First-principles data

When ordered spinel LiAl5O8 is calculated with DFT-r2SCAN, the calculated largest gap near E_F is 6.430 eV and the calculated HOMO-LUMO gap is 6.430 eV.
We ran DFT-PBEsol on Pb substituting for Ru in CsCl-type RuSi in Pm-3m (1 in 16) and found that its N(E) within ~0.4 eV of E_F is 0.331 states/eV per atom.
We ran HISS on the (100) surface of BiMnO3 in Pnma (11.2 Å film) and found that its calculated band gap is 2.16 eV. As measured, bulk BiMnO3 (monoclinic distorted perovskite, C2/c) has a band gap of 0.9 eV (powder, soft X-ray emission and absorption).
When a substitutional Br impurity at the S site (BrS) in S1 Se1 Sn1 in F-43m (sublattice concentration 1/16) is calculated with DFT (LDA) (remark: doubtful), the substitution energy E_sub is -0.93 eV.
When a (010) slab of Mo2 Si8 V1 W1 in Cmm2 (slab thickness = 3.9 Å) is calculated with DFT-HSE06 (remark: doubtful: it includes the strain energy of another functional's geometry), the γ_surf is 2.65 J m⁻².
We ran HSE12s on a two-dimensional structure of Cl6 Cu2 Sn1 and found that its calculated largest gap near E_F is 2.963 eV and its calculated HOMO-LUMO gap is 2.489 eV.
We ran DFT-r2SCAN on the (100) surface of VRh2Pt in Ama2 (4.3 Å film) and found that its mean nearest-neighbour distance is 2.445 Å, its extent of the slab's atomic coordinates along the surface normal is 2.263 Å and its minimum atomic pair distance r_min is 2.404 Å.
We ran r2SCAN+rVV10 on a neutral Ba vacancy (6-fold site) in Ba2Ta2O7 in Cmcm (44-atom cell, from the pure elements) and found that its defect formation enthalpy ΔH_f is 11.51 eV.
When Ca4 Cd1 Ge4 Hg3 in I-42m is calculated with DFT-PBEsol, the calculated band gap is 0.00 eV.
We ran DFT-PBEsol on L21 Mn2VAl (remark: doubtful) and found that its cell parameter a is 5.759 Å, its ρ is 6.532 g cm⁻³, its mean nearest-neighbour distance is 2.494 Å and its avg. distance from V to its 8 NNs is 2.494 Å. Experiment gives Mn2VAl (Fm-3m) a = 5.932 Å (L2_1).
When the (001) surface of HgP2 in P43212 (19.6 Å film) is calculated with HISS, the calculated band gap is 2.19 eV.
When a (001) slab of C2 Hf1 N3 Ti4 in C2/m (slab thickness = 19.3 Å) is calculated with DFT-r2SCAN, the γ_surf is 2.51 J m⁻².
When Ge6 Mo2 W1 in Immm is calculated with MS1, the calculated band gap is 0.00 eV.
We ran mBEEF on a substitutional Hg impurity at the Al site (HgAl) (next to 3 Al and 8 Cu) in eta2-AlCu (doped with 20% mercury) and found that its N(E) within ~0.4 eV of E_F is 0.231 states/eV per atom.
We ran DFT-PBEsol on a neutral Sb-site vacancy (VSb) (site 1 of 2) in a sheet of Sb3 Se4 (supercell size: 28 atoms) and found that its N(E) within ~0.4 eV of E_F is 0.184 states/eV per atom.
When Pt substituting for Sn in Sn2TiO4 in P42/mbc (1 in 8) is calculated with DFT-PBEsol, the substitution energy E_sub is 4.36 eV.
When a (110) slab of cubic Mg2Ge (slab thickness = 6.7 Å) is calculated with rSCAN, the E_vac − E_VBM is 4.20 eV.
When a substitutional As impurity at the S site (AsS) in ordered MgS0.25Se0.75 in Pmn21 (sublattice concentration 1/8) is calculated with DFT-PBEsol, the total spin moment m_s of the cell is 1 μ_B and the largest atomic spin magnetic moment is 0.382 μ_B.
We ran r2SCAN+rVV10 on a two-dimensional structure of Ge1 I2 in P-3m1 (4L) and found that its E_vac − E_VBM is 5.91 eV.
We ran optB88-vdW on a neutral O-site vacancy (VO) in In1 O1 Ti3 in Cmcm (supercell size: 30 atoms) and found that its N(E) within ~0.4 eV of E_F is 0.807 states/eV per atom.
We ran MACE-MPA-0 (machine-learned potential) on a neutral Si-site vacancy (VSi) in Hf1 Si1 W1 in Pnma (24-atom cell, chemical potentials of the pure elements) and found that its defect formation enthalpy ΔH_f is 3.52 eV.
When In substituting for W (6-fold site) in a sheet of WSTe (1 in 12) is calculated with r2SCAN+D3(BJ), the electron affinity χ is 4.81 eV.
We ran DFT-r2SCAN on a (010) slab of Mo3 Ti1 in Immm (slab thickness = 4.4 Å) and found that its γ_surf is 2.78 J m⁻².
When a (10-10) slab of Po1 Y1 in Fm-3m (slab thickness = 7.6 Å) is calculated with DFT-HSE06, the N(E) within ~0.2 eV of E_F is 0.466 states/eV per atom.
When SnSbSe3 in R-3 is calculated with rev-vdW-DF2, the ΔE_f is -0.24 eV per atom.
When Ag1 Au3 Sr2 in Fmmm is calculated with DFT-r2SCAN, the calculated band gap is 0.00 eV.
We ran rMS-RPBEl on a substitutional S impurity at the O site (SO) (site 1 of 2) in Hf1 Mg1 O6 Y2 in R3 (sublattice concentration 1/24) (remark: doubtful: it includes the strain energy of another functional's geometry) and found that its substitution energy E_sub is 3.92 eV.
When a (11-20) slab of Al1 Ba1 Zn2 in R-3m (slab thickness = 8.8 Å) is calculated with GAM, the N(E) within ~0.2 eV of E_F is 0.667 states/eV per atom.
When Hf1 N2 Sn2 Zr3 in P3m1 is calculated with DFT-r2SCAN (remark: doubtful), the N(E) within ~0.4 eV of E_F is 0.459 states/eV per atom.
When the (100) surface of Mn5Co in Cmmm (5.2 Å film) is calculated with MEAM (force field), the γ_surf is 1.68 J m⁻².
When Ag6 Al2 Cu3 In1 in C2/m is calculated with MACE-MPA-0 (machine-learned potential), the K_0 is 92 GPa.
When Ga1 Hf1 Pt6 in P4/mmm is calculated with DFT-r2SCAN, the N(E) within ~0.4 eV of E_F is 0.462 states/eV per atom.